ReGaSi (P4/nmm) / r²SCAN / a-axis lattice constant: 3.189 Å / cell parameter along the c axis: 8.025 Å [experiment: a = 3.194, c = 8.054 Å (primitive tetragonal, ordered MoSi2-related, single crystal, 300 K, single-crystal X-ray diffraction)]
Ga2Al6N6AsP (Cm) / SevenNet-l3i5 (machine-learned potential) / G_VRH: 51.94 GPa / polycrystalline Young's modulus (Hill): 136.4 GPa / highest Γ-point phonon frequency of the simulation cell: 666.8 cm^-1 / enthalpy of mixing ΔH_mix from the Pm end members GaAl3N3As and GaAl3N3P: 0.492 meV per atom / νH: 0.313 / estimated Vickers hardness (empirical correlation): 7.843 GPa
LaCN2F (Cmcm) / GGA-PBEsol / E_f: -1.73 eV/atom
LaSF (lanthanum fluorosulfide) (P-6m2), O atom occupying a F lattice site, site fraction 1/18 / r²SCAN / a-axis lattice constant: 4.130 Å / cell parameter along the c axis: 4.054 Å / mean distance between the dopant and its 3 nearest neighbours: 2.251 Å / change in cell volume per atom: 0.226 %
ZnAlNO (100) surface (Pca21), film thickness 11.0 Å / r2SCAN+D3(BJ)-ATM / CBM depth below vacuum: 3.49 eV
α-lithium gallate / r²SCAN / calculated band gap: 4.76 eV [experiment: LiGaO2 (Pna21): band gap 5.6 eV (powder, optical band gap)]
RbSr2TaO5 (Immm) / SevenNet-0 (machine-learned potential) / lowest Γ-point phonon frequency excluding acoustic modes (imaginary reported as negative): 68.83 cm^-1
Ti2CoCuAl4 (R-3m) / r2SCAN+rVV10 / electronic DOS in a window of about ±0.4 eV centered on the Fermi energy: 0.754 states/eV per atom
Mg2YPd4Al (R-3m) / PET-OMAD-S (machine-learned potential) / bulk modulus K: 101 GPa
W5Ta3Mo (Imm2) / MACE-MPA-0 (machine-learned potential) / G_VRH: 120.7 GPa / polycrystalline Young's modulus (Hill): 322.4 GPa / highest Γ-point phonon frequency of the simulation cell: 217.8 cm^-1 / enthalpy of mixing ΔH_mix from the I4/mmm end members W5Mo4 and W5Ta4: -36.20 meV per atom / νH: 0.336 / longitudinal acoustic velocity (polycrystalline average): 5.321 km s⁻¹
YZnRhGe2 (100) surface (I-4m2), film thickness 6.0 Å / AM05 (remark: doubtful) / electronic DOS in a window of about ±0.2 eV centered on the Fermi energy: 0.567 states/eV per atom
Zr3IrRh2Zn3 (P31m), neutral N interstitial, 27-atom cell / TASK / electronic DOS in a window of about ±0.4 eV centered on the Fermi energy: 0.597 states/eV per atom
InSeS (Cm) / MACE-MPA-0+D3(BJ) (machine-learned potential) / G_VRH: 13.08 GPa / polycrystalline Young's modulus (Hill): 34.30 GPa / νH: 0.311
CrPt6Sb (P4/mmm), neutral Cr vacancy, simulation box of 32 atoms / GGA-PBEsol / electronic DOS in a window of about ±0.4 eV centered on the Fermi energy: 0.896 states/eV per atom / spin polarisation near the Fermi level: 40.60 % / net spin magnetic moment per cell: 9.483 μ_B / largest on-site spin moment: 2.846 μ_B
Mg7ZnO8 (Pmmm), neutral Mg vacancy (site 2 of 4), simulation box of 32 atoms / TASK / net spin magnetic moment per cell: 2 μ_B / largest on-site spin moment: 0.240 μ_B
Co6Pd (P-3m1) / EAM (force field) / G_VRH: 58.44 GPa / polycrystalline Young's modulus (Hill): 158.4 GPa / second-order elastic constant C11: 257.3 GPa / second-order elastic constant C12: 158.8 GPa / second-order elastic constant C13: 125.0 GPa / second-order elastic constant C33: 310.3 GPa
LuWN3 (R3c) / GGA-PBEsol / average volume per atom: 11.8 Å^3/atom
NiV2F12 (P-1) / r2SCAN+rVV10 / a-axis lattice constant: 4.788 Å / unit cell dimension b: 5.154 Å / cell parameter along the c axis: 8.426 Å
Nb3Mn8Si (P3m1), neutral Nb vacancy (next to 12 Mn and 4 Nb), 36-atom supercell, elemental reference states / optPBE-vdW (remark: doubtful: it includes the strain energy of another functional's geometry) / formation enthalpy: 3.82 eV
CaPd2P2 (P2/m), Ta atom occupying a Ca lattice site, site fraction 1/6 / GGA-PBEsol / electronic DOS in a window of about ±0.4 eV centered on the Fermi energy: 0.402 states/eV per atom
HfS2Cl2 (C2/m) / rev-vdW-DF2 / average volume per atom: 23.0 Å^3/atom
As2Se3 (C2/m), Ga substituting for As (3-fold site), 1 in 12 / MACE-MPA-0 (machine-learned potential) (remark: doubtful: it includes the strain energy of another functional's geometry) / ΔE_sub: -0.81 eV
La3Pt4 (R-3), Lu atom occupying a La lattice site, site fraction 1/12 / r²SCAN / electronic DOS in a window of about ±0.4 eV centered on the Fermi energy: 0.464 states/eV per atom
Sr3Cu2In4 (110) surface (C2/m), film thickness 8.6 Å / HSE (remark: doubtful: it includes the strain energy of another functional's geometry) / specific surface energy: 0.65 J m-2